Li4Ba2SrCaP4 (C2/m)
functional: r2SCAN
volume: 23.2 Å³/atom

BNbO4 (F-43m, no. 216)
functional: PBEsol
volume: 18.3 Å³/atom
experiment: BNbO4 (I41/amd): volume = 8.81 Å³/atom (diffraction)

Mg3Zn2Sn intermetallic (P4/mmm, no. 123), (110) surface plane, slab thickness = 7.0 Å
functional: HSE06
work function: 4.00 eV

Mg2IrCuO6 (magnesium iridium copper oxide) (R3, no. 146), neutral missing copper atom, supercell size: 40 atoms
functional: HSE06
density of states within about 0.4 eV of the Fermi level: 0.348 states/eV per atom

HInO2 (P213, no. 198)
functional: r2SCAN
lattice constant a: 5.343 Å

Ni2In3 (P-3m1), Pt substituting for Ni, 1 in 12
functional: PBEsol
substitution energy: -0.61 eV

Na2PbI4 (sodium lead iodide) (Cmmm, no. 65)
functional: rMS-RPBEl
theoretical widest gap near the Fermi level: 3.126 eV
theoretical gap between filled and empty levels: 3.126 eV

La2Ni3PtSi4 (lanthanum nickel platinum silicide) (P-4m2, no. 115)
functional: HISS
density of states within about 0.4 eV of the Fermi level: 0.388 states/eV per atom

Cs2RbCr3Se6 (Cm)
functional: HSE06
density: 5.240 g/cm³
mean distance to the nearest neighbour: 2.803 Å
lattice constant a: 6.712 Å
lattice constant b: 11.62 Å
lattice constant c: 8.278 Å
β of the conventional cell: 105.7 °

In6GaN7 (indium gallium nitride) (I-4m2, no. 119), substitutional arsenic on the nitrogen site (site 1 of 4), 7.14% As-doped
functional: PBEsol
theoretical gap between filled and empty levels: 0.000 eV

Zr2NiGeSi (C2/m, no. 12)
functional: vdW-DF3-opt2
density of states within about 0.4 eV of the Fermi level: 0.545 states/eV per atom

Y2Co3Rh intermetallic (R-3m, no. 166)
functional: PBEsol
remark: not the ground state
longitudinal speed of sound in a polycrystal: 4.605 km/s
transverse speed of sound in a polycrystal: 2.343 km/s
elastic Debye temperature: 315.2 K

TaW5Mo2 (I4/mmm), neutral Mo-on-W antisite (next to 8 W), 32-atom cell
functional: HSE06
density of states within about 0.4 eV of the Fermi level: 0.335 states/eV per atom

TiSe (titanium selenide) (P-6m2, no. 187), (11-20) surface plane, slab thickness = 10.1 Å
functional: HISS
density of states within about 0.2 eV of the Fermi level: 0.180 states/eV per atom

KH2N (P21212, no. 18), (010) surface plane, slab thickness = 10.5 Å
functional: HSE12s
ionization potential: 3.90 eV

Rh2Ni5Al7 intermetallic (P2/m, no. 10), neutral missing aluminum atom (site 4 of 4), supercell size: 28 atoms, reference: pure elements
functional: SOGGA
formation energy: 2.83 eV